RbBiGeS4 (P21/c) by r2SCANh -> cell volume per atom 28.3 Å³/atom [experiment: volume 27.41 Å³/atom (153 K, diffraction)]
AgVO2(IO3)2 (Pccn) by PBE+D3 -> lattice parameter a 10.686 Å, cell length b 17.827 Å, cell length c 14.101 Å
zircon-type ytterbium orthovanadate by PBE0 -> lattice parameter a 7.052 Å, cell length c 6.224 Å [experiment: a = 7.02, c = 6.23 Å (ZrSiO4 type)]
manganese germanium diphosphide chalcopyrite by B3LYP -> lattice parameter a 5.688 Å, cell length c 10.821 Å